formula	space group	system	experiment	method	remark	result
MnI2O6	P2_1, no. 4	-	ordered moment 4.47 μB (for Mn, 1.6 K, neutron powder diffraction)	r²SCAN	-	largest single-site spin moment (m_max) 4.530 μ_B
BaGdZn intermetallic	Pnma, no. 62	-	-	PBE+U	-	magnetization M 2.64 μB/atom
WSSe	P-6m2, no. 187	+1% biaxial strain in the (0001) plane	WSSe (P3m1): optical gap 1.84 eV (film, 1 layer, photoluminescence band centre)	rev-vdW-DF2	-	calculated electronic band gap 0.61 eV
TiSi2GeO8	P-1	-	-	LDA+U	-	calculated lowest direct bandgap 1.925 eV
Li2SrCdSb2	Pmc21	-	-	GGA-PBEsol	-	electron effective mass m* 0.11 m₀
HS	P41212	-	-	HSE03	-	calculated electronic band gap 4.49 eV
tetragonal PbTiO3	-	-	volume 12.66 Å³/atom (90 K, diffraction)	r²SCAN	doubtful: it relaxed to a cell whose proportions differ from the given one's by over 8%	cell volume per atom 13.0 A^3/atom
Mg3CdN2I2	Cmm2	-	-	GGA-PBEsol	-	calculated electronic band gap 0.97 eV
GaAlNP	Pmm2, no. 25	-	-	LDA	-	cell volume per atom 14.8 A^3/atom
GeSiO4	I-4, no. 82	-1.2% biaxial strain in the (110) plane	-	r²SCAN	-	unit-cell edge length a 4.953 angstrom; c-axis length 7.370 angstrom; mass density 3.026 g/cm3; mean distance to the closest neighbouring atom 1.640 angstrom; minimum first-shell distance around Si 1.621 angstrom; d_max from Si to its first coordination shell 1.621 angstrom
NbMo intermetallic	Cmm2, no. 35	-1.5% biaxial strain in the (001) plane, other dimensions held	-	PET-OMAD-S (machine-learned potential)	-	strain energy per atom 10.52 meV/atom; mean biaxial stress (tension positive) -7.064 GPa
WPI	-	two-dimensional crystal, +3% biaxial strain in its plane	-	LDA	doubtful	vacuum work function 3.48 eV
titanium sulfide (TiS2)	P-3m1, no. 164	-1.2% biaxial strain in the (0001) plane	unstrained TiS2 (P-3m1): volume 19.14 Å³/atom (diffraction)	PBE+D3(BJ)	-	cell volume per atom 17.6 A^3/atom
LiBaH3	Pm-3m	-	density 3.756 g/cm³ (perovskite, X-ray powder diffraction), a = 4.023 Å (inverse cubic perovskite, 298 K, XRD)	GGA-PBEsol	-	mass density 4.016 g/cm3; mean distance to the closest neighbouring atom 2.130 angstrom; unit-cell edge length a 3.934 angstrom; average distance from the H site to its 2 nearest neighbors 1.967 angstrom
Ge2ZrTiO6	R3m, no. 160	-	-	HSE	-	calculated lowest direct bandgap 3.830 eV
hafnium tin oxide (HfSnO4)	Cmmm, no. 65	-	-	GGA-PBE	-	mass density 7.882 g/cm3; mean distance to the closest neighbouring atom 2.093 angstrom; unit-cell edge length a 6.847 angstrom; b-axis length 6.897 angstrom; c-axis length 3.223 angstrom; average distance from the Sn site to its 6 nearest neighbors 2.100 angstrom
tantalum niobium vanadium nitride (Ta2NbV3N6)	P-6, no. 174	-	-	GGA-PBEsol	doubtful: the average over energy may be far from the value at the Fermi level itself, and can even change the other way	N(E) within ~0.4 eV of EF 0.237 states/eV per atom
ReNb3S4Se4	P3m1, no. 156	-	-	r²SCAN	-	N(E) within ~0.4 eV of EF 0.654 states/eV per atom
SnGeSSe	-	sheet, +2% uniaxial strain along a shortest lattice vector, other dimensions held	-	GLLB-SC	doubtful	electron effective mass m* 0.18 m₀
Sb	P6_3/mmc, no. 194	-	-	GGA-PBE	doubtful	N(E) within ~0.2 eV of EF 0.464 states/eV per atom
sodium silver chloride (NaAgCl2)	P4/mmm, no. 123	-	-	GGA-PBEsol	-	calculated electronic band gap 1.13 eV
hafnium zirconium oxide (HfZrO4)	Pc, no. 7	-	-	HSE06@PBE	-	calculated electronic band gap 5.73 eV
AlB3N4	Pmm2, no. 25	-	-	LDA	-	cell volume per atom 10.0 A^3/atom
PbSrRu2O6	Amm2	-	-	MACE-MPA-0 (machine-learned potential)	-	lowest optical phonon frequency at Γ (imaginary shown as negative) 45.56 cm⁻¹